First-principles data

monoclinic InAlGaB₂N₅ (No. 8) by r2SCAN meta-GGA => hole effective mass (harmonic mean over directions) 0.953 m₀, ω_max(Γ) of the simulation cell 997.4 cm-1
tetragonal NiMoW₂ (No. 123) by DFT (PBEsol) => formation energy from the elements 0.14 eV per atom
rhombohedral WS₂ by GFN1-xTB (tight binding) (remark: doubtful: it relaxed to a cell whose proportions differ from the given one's by over 8%; without LO-TO splitting) => highest optical phonon frequency at Γ 445 cm-1; vs lab value: WS2 (P63/mmc): highest zone-centre phonon 438.3 cm⁻¹ (powder, 300 K, infrared reflectance)
PtSeTe (C2/m), +2.25% shear strain between [010] and [001] by r2SCAN+D3(BJ) => mean NN distance 2.572 Å, minimum first-shell coordination distance d_min of Pt 2.523 Å, d_max from Pt to its first coordination shell 2.684 Å
LuZn2In (Fm-3m) by HSE06 hybrid DFT => V/N 19.8 Å3/atom
Fe2CoPtNi2 (P4mm), -2.4% biaxial strain in the (110) plane by HISS (remark: doubtful: it relaxed to a cell whose proportions differ from the given one's by over 8%) => V/N 12.8 Å3/atom
LaPdZnGe2 (I-4m2), -2% biaxial strain in the (110) plane by PET-MAD-S 1.6 (machine-learned potential) => lowest q = 0 optical phonon frequency ν_opt (minus sign if imaginary) 20.40 cm-1
BaPtTe (P63/mmc) by PET-OMAD-S (machine-learned potential) => stiffness matrix element C44 26.30 GPa, Poisson's ratio (Hill) 0.311, polycrystalline P-wave velocity 3.324 km/s, transverse sound velocity vt of the polycrystalline aggregate 1.742 km/s, Debye temperature ΘD from the average sound velocity 190.6 K
tetragonal AlNi₂ (No. 139), lattice fixed to that of Pt₂Al by DFT (PBEsol) => lowest q = 0 optical phonon frequency ν_opt (minus sign if imaginary) 95.32 cm-1, basal-plane ρe-ph at 300 K 15.34 micro-ohm cm, phonon resistivity ρph parallel to c at T = 300 K 17.50 micro-ohm cm, electron-phonon coupling parameter 0.315, average distance an electron travels between collisions at 300 K 6.151 nm
tetragonal AlCu₂Pd (No. 123) by r2SCAN meta-GGA => bulk modulus B0 165 GPa
Au5Sn (R32), +1.5% uniaxial strain along [0001] by HSE06 hybrid DFT (remark: without LO-TO splitting) => highest optical phonon frequency at Γ 124 cm-1
ZrMo2N (P4/nmm) by DFT (PBEsol) => formation energy from the elements -0.93 eV per atom
tetragonal Ga₄P₂BiSb (No. 115) by r2SCAN meta-GGA => V/N 24.9 Å3/atom
In5P4Sb (Cm), +3% uniaxial strain along [100] by Hartree-Fock => calculated energy gap 5.62 eV
tetragonal Al₂ZnZr (No. 123), at p = 1.5 GPa by HSE06 hybrid DFT => V/N 16.6 Å3/atom
BaSrBiInS5 (Cmc21) by PET-OMat-S+D3(BJ) (machine-learned potential) => transverse sound velocity vt of the polycrystalline aggregate 2.116 km/s, Debye temperature ΘD from the average sound velocity 237.7 K
Nb2PdSi2 (Immm), +1.5% uniaxial strain along [100] by r2SCAN+rVV10 => electronic density of states near the Fermi level (within about 0.2 eV) 0.296 states/eV per atom, strain energy per atom 2.443 meV/atom, tension-positive uniaxial stress 3.518 GPa
Mo3AsP2 (P-62c) by rev-vdW-DF2 => formation energy from the elements -0.51 eV per atom
tetragonal GdTeSe₂O (No. 129), +3.6% [100]/[001] shear strain by PBEsol+U => electronic density of states near the Fermi level (within about 0.2 eV) 0.139 states/eV per atom, spin polarization around the Fermi energy 0.14 %, largest single-site spin moment (m_max) 6.854 μ_B
MgO2 (Pa-3) by MS2 (remark: doubtful: it includes the strain energy of another functional's geometry) => formation energy from the elements -1.94 eV per atom; vs lab value: formation enthalpy -148.9 kcal/mol, or -2.152 eV/atom (298 K)
hexagonal GaNi₂Sb (No. 187) by DFT (PBEsol) => electronic density of states near the Fermi level (within about 0.2 eV) 0.520 states/eV per atom, average Fermi velocity 6.431 10⁵ m/s, directionally averaged bare plasma frequency 6.689 eV, unscreened plasma energy in the basal plane 7.458 eV, intraband plasma energy for polarisation parallel to the c axis 4.795 eV, direction-averaged ρλ 8.478 10⁻¹⁶ Ω m²
Ta2Nb4C3N3 (P3m1) by rMS-RPBEl => V/N 10.9 Å3/atom
1T-VSe₂ by DFT-LDA (remark: doubtful; without LO-TO splitting) => highest optical phonon frequency at Γ 365 cm-1
GeTi2SiSb2 (P-4m2) by DFT (PBEsol) => V/N 17.9 Å3/atom
orthorhombic ordered Mg₀.₅Zn₀.₅O (No. 65), biaxial ε∥ = -0.5%, (001) plane by rigid-ion Morse (force field) => V/N 12.3 Å3/atom
Mg3ZnS2Se2 (R3m) by r2SCAN meta-GGA => lowest q = 0 optical phonon frequency ν_opt (minus sign if imaginary) 43.17 cm-1, mean high-frequency relative permittivity 4.422, long-wavelength refractive index n∞ averaged over polarisation directions 2.103, double refraction (ne − no) -0.025
tetragonal Ga₂ZnAuLa (No. 119) by MACE-MPA-0 (machine-learned potential) => stiffness matrix element C11 131.4 GPa, stiffness matrix element C12 35.55 GPa, stiffness matrix element C13 67.34 GPa, stiffness matrix element C33 105.8 GPa, stiffness matrix element C44 -44.10 GPa
tetragonal InPO₄ (No. 141) by HSE03 => calculated energy gap 4.87 eV; vs lab value: InPO4 (orthorhombic, Cmcm): band gap 4.5 eV
monoclinic InAgMg₂S₄ (No. 8) by DFT (PBEsol) (remark: doubtful) => mean high-frequency relative permittivity 5.976, long-wavelength refractive index n∞ averaged over polarisation directions 2.445
tetragonal PbCs₂ClBr₅ (No. 107) by PET-OMAD-S+D3(BJ) (machine-learned potential) (remark: without LO-TO splitting) => highest optical phonon frequency at Γ 234 cm-1
monoclinic Ge₃Si₆C (No. 8), +3% [001] uniaxial strain by WC => calculated energy gap 0.00 eV
SC16 AlAs by DFT (PBEsol) => V/N 20.9 Å3/atom; vs lab value: AlAs (F-43m): volume 22.67 Å³/atom (diffraction)